Computed values

rMGGAC gives AgHgAl2O4 (P-6m2) a theoretical bandgap energy of 0.00 eV. PBEsol+U gives anatase titanium(IV) oxide an average volume per atom of 11.7 Å^3/atom. Experiment gives it a volume of 11.36 Å³/atom (diffraction). DFT-PBEsol predicts that Ba2Mg4Au2ZnCd (P4mm) (2 + 2 superlattice) has an average volume per atom of 25.5 Å^3/atom. r2SCAN+rVV10 predicts that Hf3Pt2Ni (P21/m, #11) has an electronic density of states near the Fermi level (within about 0.4 eV) of 0.630 states/eV per atom. DFT-r2SCAN predicts that Y2Ir2Zn (Immm) has a crystal density of 10.44 g/cm3, a mean nearest-neighbour (NN) spacing of 2.725 Å, a lattice parameter a of 4.131 Å, a unit-cell parameter b of 5.836 Å, a c-axis length of 8.282 Å and an average bond length from Y to its 15 closest atoms of 3.262 Å. rMS-RPBEl gives RuSi2 (P4/mmm, #123) a reflectance (589 nm) of 36.86 %, an index of refraction at 589 nm of 3.626, an extinction coefficient k at 589 nm of 1.253, an index of refraction at 193 nm of 2.661 and an extinction coefficient k at 193 nm of 2.868. WC gives Cs2Tl2NiPdSe4 (Pmm2, #25) ((1,1) superlattice) (remark: doubtful: it includes the strain energy of another functional's geometry) a formation energy from the elements of -0.55 eV/atom. SCAN+rVV10 predicts that ZnCd5S2Te4 (P3m1, #156) (remark: doubtful: it includes the strain energy of another functional's geometry) has a formation energy from the elements of -0.52 eV/atom. vdW-DF3-opt2 gives Pd6SnPb (R-3m, #166) ((2,2) superlattice) (remark: doubtful: it includes the strain energy of another functional's geometry) a formation energy from the elements of -0.40 eV/atom. DFT-r2SCAN gives ordered GaSb0.5As0.5 (P3m1, #156) ((1,1) superlattice) an average volume per atom of 25.8 Å^3/atom. DFT-HSE06 predicts that ordered Sn0.125Ge0.125Si0.75 (I-4, #82) ((1,1) superlattice) has an average volume per atom of 21.9 Å^3/atom. PET-OMat-S (machine-learned potential) gives CuAgCd10 (P4/mmm, #123) ((1,1) superlattice) a C11 of 55.58 GPa, a C12 of 50.25 GPa, a C13 of 41.98 GPa, a C33 of 56.01 GPa and a C44 of -2.85 GPa. SCAN predicts that YZn2AlGa (P4/nmm) (1 + 1 superlattice) has a theoretical bandgap energy of 0.00 eV. revTPSS gives Hf3Ti3Te4Se2 (R32) (1 + 1 superlattice) an electronic density of states near the Fermi level (within about 0.4 eV) of 0.326 states/eV per atom. SG4 predicts that BaCdSb2 (P4/nmm, #129) has a formation energy from the elements of -0.62 eV/atom. DFT-r2SCAN gives TaCo4Cu (F-43m, #216) a reflectance (589 nm) of 57.71 %, an index of refraction at 589 nm of 3.174 and an index of refraction at 193 nm of 1.081. DFT-r2SCAN predicts that rutile tin(IV) oxide (P42/mnm, #136) has a lattice parameter a of 4.760 Å, a c-axis length of 3.201 Å, a crystal density of 6.902 g/cm3, a mean nearest-neighbour (NN) spacing of 2.059 Å and an average bond length from Sn to its 6 closest atoms of 2.064 Å. In experiments on SnO2 (P42/mnm), a = 4.742, c = 3.189 Å (tetragonal, powder, XRD Rietveld refinement) and the density is 6950 kg/m³ (tetragonal, 293 K). DFT-r2SCAN gives V2InC (P63/mmc) an electronic density of states near the Fermi level (within about 0.4 eV) of 0.665 states/eV per atom. MS-B86bl predicts that TiNb (P-6m2, #187) ((3,3) superlattice) has an average volume per atom of 17.9 Å^3/atom. DFT-r2SCAN gives RhAl2 (Fm-3m, #225) a crystal density of 5.267 g/cm3, a mean nearest-neighbour (NN) spacing of 2.523 Å, a lattice parameter a of 5.827 Å and an average bond length from Rh to its 8 closest atoms of 2.523 Å. DFT-r2SCAN predicts that Pb5SnS6 (P4/mmm, #123) has a lattice parameter a of 4.208 Å, a c-axis length of 17.85 Å, a crystal density of 7.078 g/cm3, a mean nearest-neighbour (NN) spacing of 2.951 Å and an average bond length from S to its 6 closest atoms of 2.975 Å. DFT-PBEsol gives CrRh3Zn2 (P4/mmm, #123) (remark: doubtful) a total magnetic moment per atom of 0.36 Bohr magnetons per atom. r2SCAN+D3(BJ) gives ZrTaSeTe3 (P3m1) a lattice parameter a of 3.787 Å, a c-axis length of 13.30 Å, a crystal density of 7.377 g/cm3, a mean nearest-neighbour (NN) spacing of 2.775 Å and an average bond length from Se to its 3 closest atoms of 2.670 Å. DFT-HSE06 gives ZrHf2Se (Cmcm, #63) an average volume per atom of 20.2 Å^3/atom.